First-principles data

* cubic cadmium selenide (F-43m): DFT-r2SCAN lattice parameter a 6.126 Å, calculated density 5.530 g/cm3, nearest-neighbor distance averaged over all atoms 2.653 Å, shortest Cd–neighbor distance in the first coordination shell 2.653 Å, maximum first-shell bond length around cadmium 2.653 Å; vs lab value: a = 6.05 Å (β (cubic)), density = 5.66 g/cm³ (zinc blende)
* Cr4S3Se3 (R3): DFT-PBE net magnetic moment μ 0.00 μ_B/atom
* GaAlO3 (Imma), P = 9 GPa: SCAN calculated electronic band gap 3.14 eV; vs lab value: GaAlO3 (alloy, R-3c): band gap = 6.45 eV (film, XPS energy-loss onset)
* Fe2PtNi5 (Cmmm): MACE-MPA-0 (machine-learned potential) cell volume per atom 11.9 Å³ per atom
* BaCaZr2O6 (P4/mmm), at 6 GPa: DFT-PBE me* 0.50 m₀
* Mn6In2CN (P4/mmm): PET-OMat-S (machine-learned potential) cell volume per atom 12.2 Å³ per atom
* LuGdO3 (P3m1): DFT-r2SCAN (remark: doubtful: it includes the strain energy of another functional's geometry) enthalpy of formation -3.85 eV per atom
* In4Se3S (P3m1): DFT (LDA) C13 18.05 GPa, C33 49.11 GPa, C44 11.29 GPa
* RuWMo2 (Fm-3m): DFT-PBE (remark: without LO-TO splitting) highest phonon wavenumber at q = 0 (without LO–TO splitting) 168 1/cm
* Ge4S2SeTe (Cm), uniaxially strained by +3% along [001]: DFT-PBE (remark: doubtful: the gap is so narrow that the bands may be inverted) hole effective mass mh* harmonically averaged over directions 0.214 m₀
* TaSbV2O10 (P4), +1.6% biaxial strain in the (001) plane, other dimensions held: RPBE me* 1.17 m₀
* Co3Ni2Si10 (Immm), uniaxially strained by +1.2% along [100]: DFT-PBE lattice parameter a 3.839 Å, cell parameter along the b axis 5.344 Å, c-axis length 19.04 Å, calculated density 4.889 g/cm3, nearest-neighbor distance averaged over all atoms 2.305 Å, shortest Ni–neighbor distance in the first coordination shell 2.336 Å
* GeSiO4 (Cmmm), P = 8 GPa: GW (G₀W₀@PBE) calculated Eg^dir 5.575 eV
* carbon (Ia-3): PBE0 calculated electronic band gap 4.52 eV; vs lab value: C (phase not stated): band gap = 5.48 eV (0 K, indirect)
* TiTaRuAl (Pmmm): DFT-PBE (remark: doubtful: it relaxed to a cell whose proportions differ from the given one's by over 8%) calculated electronic band gap 0.00 eV
* CrNiTe2 (P-3m1), uniaxially strained by -1.5% along [11-20]: DFT-PBEsol cell volume per atom 18.8 Å³ per atom
* B2 AuZn: DFT-PBEsol lattice parameter a 3.128 Å, calculated density 14.23 g/cm3, nearest-neighbor distance averaged over all atoms 2.709 Å; vs lab value: a = 3.151 Å (single crystal, 286 K, X-ray diffraction)
* PZT 50/50 (R3m): DFT-PBE enthalpy of formation -2.41 eV per atom
* Ti2GaAl (Pmmm), -1% biaxial strain in the (001) plane: DFT-PBEsol DOS within ~0.2 eV of EF 0.836 states/eV per atom
* Co3NiSi8 (R-3m), (0001) biaxial strain, ε = +1%: DFT-PBE lattice parameter a 3.832 Å, c-axis length 36.99 Å, calculated density 4.875 g/cm3, nearest-neighbor distance averaged over all atoms 2.307 Å, shortest Si–neighbor distance in the first coordination shell 2.277 Å, maximum first-shell bond length around silicon 2.723 Å
* Sr3Fe2O5Br2 (I4/mmm), uniaxially strained by +0.75% along [001]: DFT (LDA) net magnetic moment μ 0.63 μ_B/atom
* Fe3CoNi2 (Pmmm): MEAM (force field) (remark: doubtful: it relaxed to a cell whose proportions differ from the given one's by over 8%) cell volume per atom 11.5 Å³ per atom
* W (Im-3m): DFT (LDA) DOS within ~0.2 eV of EF 0.461 states/eV per atom, average band velocity magnitude at EF 8.326 10⁵ m/s, GH 163.2 GPa, Hill Young's modulus EH 422.8 GPa, C11 581.5 GPa, C12 226.1 GPa; vs lab value: shear modulus = 152 GPa (single crystal, same in all directions), Young's modulus = 410 GPa (bcc), C11 = 501 GPa (cubic, single crystal, 293 K), C12 = 198 GPa (bcc)
* TiMoN2 (Pmm2): DFT-PBEsol (remark: without LO-TO splitting) highest phonon wavenumber at q = 0 (without LO–TO splitting) 629 1/cm
* YHfFe2Co2 (Imm2): MACE-MPA-0 (machine-learned potential) GH 43.17 GPa, Hill Young's modulus EH 116.2 GPa
* SnMoS2Se2 (P-6m2), (0001) biaxial strain, ε = +1%: rev-vdW-DF2 softest optical mode frequency at q = 0 (negative if unstable) -42.51 1/cm
* beta-platinum dioxide (Pnnm): DFT-PBE energy relative to the rutile phase -38.89 meV/atom
* HfSSe (P-3m1): PBE+D3(BJ) (remark: without LO-TO splitting) highest phonon wavenumber at q = 0 (without LO–TO splitting) 318 1/cm
* PdS (P63/mmc): DFT-PBE DOS within ~0.2 eV of EF 0.517 states/eV per atom, average band velocity magnitude at EF 3.657 10⁵ m/s, energy relative to the P42/m phase 196.2 meV/atom
* cobalt (Fm-3m), opposite spins on successive (111) layers: DFT-PBE net magnetic moment μ 0.00 μ_B/atom; vs lab value: Co (close-packed cubic, Fm-3m): saturation moment per atom = 1.7 μB
* NaVF4 (P21/c): DFT-r2SCAN maximum local spin moment 1.870 μ_B
* CoNiAl2 (P4/mmm): PET-OMat-S (machine-learned potential) cell volume per atom 11.8 Å³ per atom